Simulation summary

## GaBaF5 (P212121)
r2SCAN results
volume per atom: 13.9 Å³/atom
measured: volume = 14.02 Å³/atom (diffraction)

## RbInTe (Cmcm)
r2SCAN+rVV10 results
volume per atom: 38.6 Å³/atom

## ZnIn2SnO6 (Ibca)
r2SCAN+rVV10 results
volume per atom: 12.3 Å³/atom

## ScGd3O6 (Ia-3)
r2SCAN results
volume per atom: 14.7 Å³/atom

## Gd4Ni2Si2Bi (Pnma)
r2SCAN results
volume per atom: 22.4 Å³/atom

## InZnPS (R3m)
B3LYP results
volume per atom: 24.1 Å³/atom

## fluorite-type CuAl2 (Fm-3m)
r2SCAN results
volume per atom: 15.7 Å³/atom
measured: CuAl2 (I4/mcm): volume = 14.96 Å³/atom (diffraction)

## Cu2BaTe2 (Pnma)
r2SCAN+rVV10 results
volume per atom: 25.5 Å³/atom

## AlGeTe3 (P-31m)
r2SCAN results
volume per atom: 31.4 Å³/atom

## ZnNi2B (C2/m)
r2SCAN results
volume per atom: 9.9 Å³/atom

## PtTe (R-3m)
rev-vdW-DF2 results
volume per atom: 23.1 Å³/atom
measured: volume = 22.65 Å³/atom (diffraction)

## SnCuPt6 (Fm-3m)
MS2 results
volume per atom: 15.1 Å³/atom